BaSbF7 (P-1); r2SCAN meta-GGA; formation energy per atom: -3.1 eV/atom
Ba₂Nd₂Cu₂Ti₂O₁₁ (P4/mmm, tetragonal); r2SCAN meta-GGA; formation energy per atom: -2.9 eV/atom
EuTiO₃Cl (C2/m, monoclinic); r2SCAN meta-GGA; formation energy per atom: -3.1 eV/atom
Ba₃Nb₆Si₄O₂₆ (P-62m, hexagonal); r2SCAN meta-GGA; formation energy per atom: -3.1 eV/atom
BaRhF₆ (R-3, rhombohedral); r2SCAN meta-GGA; formation energy per atom: -2.8 eV/atom
gillardite (Cu₃Ni(OH)₆Cl₂); r²SCAN+U; formation energy per atom: -1.0 eV/atom
MoSeS (P-6m2, hexagonal); r²SCAN+rVV10; formation energy per atom: -0.9 eV/atom
NbO₂ (P-1, triclinic); r2SCAN meta-GGA; formation energy per atom: -2.7 eV/atom; vs experiment: NbO2 (I41/a): formation enthalpy -796 kJ/mol (298 K, thermochemical tables)
BaB₂Se₆ (Cmce, orthorhombic); r2SCAN meta-GGA; formation energy per atom: -0.7 eV/atom
Nb₁₂WO₃₃ (C2, monoclinic); r2SCAN meta-GGA; formation energy per atom: -2.8 eV/atom
RbCr(SO₄)₂ (P-3, trigonal); r²SCAN+U; formation energy per atom: -1.9 eV/atom
LaBi5O9 (Cm); r²SCAN+rVV10; formation energy per atom: -1.7 eV/atom
Sc₆As₅S (C2/m, monoclinic); r2SCAN meta-GGA; formation energy per atom: -1.7 eV/atom
RbMgCl₃ (P6₃/mmc, hexagonal); r²SCAN+rVV10; formation energy per atom: -2.3 eV/atom
ZnRh₂Se₄ (Fd-3m, cubic); r2SCAN meta-GGA; formation energy per atom: -0.6 eV/atom
AgSbTe2 (R-3m); r²SCAN+rVV10; formation energy per atom: -0.1 eV/atom; vs experiment: AgSbTe2 (Fm-3m): formation enthalpy -44.5 kJ/mol (298 K, EMF)
Ag₃BO₃ (R-3c, rhombohedral); r2SCAN meta-GGA; formation energy per atom: -1.0 eV/atom
SrPd₄F₁₂ (Im-3, cubic); r2SCAN meta-GGA; formation energy per atom: -1.9 eV/atom
Ca(OH)Cl (P6₃mc, hexagonal); r2SCAN meta-GGA; formation energy per atom: -2.4 eV/atom
Ba₂Cu₂ZrSe₅ (C2/m, monoclinic); r²SCAN+rVV10; formation energy per atom: -1.5 eV/atom
Li₂CuO₂ (Immm, orthorhombic); r2SCAN meta-GGA; formation energy per atom: -1.6 eV/atom; vs experiment: formation enthalpy -778.2 kJ/mol (powder, 298 K, oxide melt drop solution calorimetry)
AlGeO₃ (P-31m, trigonal); r2SCAN meta-GGA; formation energy per atom: -2.5 eV/atom
pyrochlore AgSbO₃; r2SCAN meta-GGA; formation energy per atom: -1.2 eV/atom
GdPdP (P6₃/mmc, hexagonal); r2SCAN meta-GGA; formation energy per atom: -1.4 eV/atom
BaGeN₂ (Cmce, orthorhombic); r2SCAN meta-GGA; formation energy per atom: -0.7 eV/atom
LiZnPS₄ (I-4, tetragonal); r2SCAN meta-GGA; formation energy per atom: -0.8 eV/atom
Zn₂OS (I-42d, tetragonal); r2SCAN meta-GGA; formation energy per atom: -1.2 eV/atom
SrMn₄O₈ (C2/m, monoclinic); r²SCAN+U; formation energy per atom: -2.2 eV/atom
Ca2InOsO6 (P21/c); r2SCAN meta-GGA; formation energy per atom: -2.2 eV/atom
Na₃CoO₃ (P-1, triclinic); r²SCAN+U; formation energy per atom: -1.5 eV/atom
Th₂Ta₆O₁₉ (P6₃/mcm, hexagonal); r2SCAN meta-GGA; formation energy per atom: -3.3 eV/atom
ZnPd3O6 (Cmmm); r2SCAN meta-GGA; formation energy per atom: -0.8 eV/atom